DFT results

Task: estimate the SCAN result for rhombohedral ordered Mg0.5Zn0.5GeO3 (space group R3, No. 146).
Answer: theoretical widest gap in the density of states around E_F 3.579 eV and theoretical highest occupied to lowest unoccupied eigenvalue gap 3.579 eV

Task: estimate the rev-vdW-DF2 result for a neutral Te-on-Sc antisite in Sc2Ge2Te5 (space group P-3m1) (36-atom cell, from the pure elements).
Answer: E_f 3.14 eV

Q: What does vdW-DF-cx give for the (100) surface plane of tetragonal TiVO4 (space group P-42_1m, No. 113) (slab thickness = 6.8 Å)?
A: The work function Φ is 5.22 eV.

Task: estimate the DFT (LDA) result for a nanosheet of HfTaPtSe6.
Answer: lattice constant a 3.592 Å, unit-cell parameter b 18.19 Å and thickness between the outermost atoms 3.310 Å

In experiments on bulk SrTiO3 (perovskite, I4/mcm), the band gap is 3.26 eV (single crystal, 3 K, optical absorption).
Q: What does HSE03 give for the (100) surface plane of tetragonal SrTiO3 (space group I4/mcm, No. 140) (slab thickness = 11.1 Å)?
A: The theoretical direct band gap is 3.786 eV.

Task: estimate the DFT-PBEsol result for the (001) surface of epsilon-FeSi (space group P213) (4.4 Å film) (remark: doubtful).
Answer: surface energy per unit area 2.74 J m-2

Task: estimate the DFT-PBE result for orthorhombic ordered NiGe0.5Si0.5 (space group Pmn2_1, No. 31).
Answer: ΔE_f -0.40 eV atom⁻¹

Q: What does DFT-PBEsol give for a Sn atom occupying a Ge lattice site (Sn_Ge) in orthorhombic ordered Ge0.125Si0.875 (space group Pmm2, No. 25) (substituted fraction x = 1/4)?
A: The substitution energy is 0.49 eV.

As measured, MgCl2 (R-3m) has a volume of 21.88 Å³/atom (diffraction).
Task: estimate the DFT (LDA) result for alpha-MgCl2 (space group R-3m, No. 166).
Answer: V/N 20.9 Å3/atom

Task: estimate the DFT-PBE result for a Cl atom occupying a C lattice site (Cl_C) (site 1 of 3) in monoclinic Hf6C5 (space group C2/m, No. 12) (6.67% Cl substitution).
Answer: average DOS within approximately ±0.4 eV of the Fermi level 0.267 states/eV per atom

Q: What does DFT-PBE give for rhombohedral ordered GaAl0.5In0.5O3 (space group R3, No. 146)?
A: The average electron effective mass is 0.23 m₀.

Task: estimate the DFT-r2SCAN result for monoclinic Ni3Cd2Sn2 (space group C2/m, No. 12).
Answer: average DOS within approximately ±0.2 eV of the Fermi level 0.556 states/eV per atom

Task: estimate the DFT-PBE result for the neutral Cu vacancy (V_Cu) (next to 4 As, 4 Co and 1 Sb) in tetragonal ordered CuCoAs0.5Sb0.5 (space group P4mm, No. 99) (supercell of 24 atoms).
Answer: average DOS within approximately ±0.4 eV of the Fermi level 0.681 states/eV per atom, spin polarization ratio near the Fermi energy 5.10 % and max. atomic spin moment m_s 0.155 μB

As measured, TiO2 (P42/mnm) has a volume of 10.39 Å³/atom (300 K, diffraction).
Q: What does MACE-MPA-0 (machine-learned potential) give for TiO2-II (space group Pbcn, No. 60)?
A: The V/N is 10.6 Å3/atom.

Q: What does DFT (LDA) give for a nanosheet of orthorhombic Sn3ZnO4 (space group Pmm2, No. 25) (2-layer-thick film) (remark: doubtful)?
A: The E_vac − E_VBM is 4.03 eV.

Q: What does DFT-PBEsol give for the (001) surface plane of orthorhombic W2MoSi6 (space group C222, No. 21) (slab thickness = 19.9 Å) (remark: doubtful: it includes the strain energy of another functional's geometry)?
A: The surface energy per unit area is 2.23 J m-2.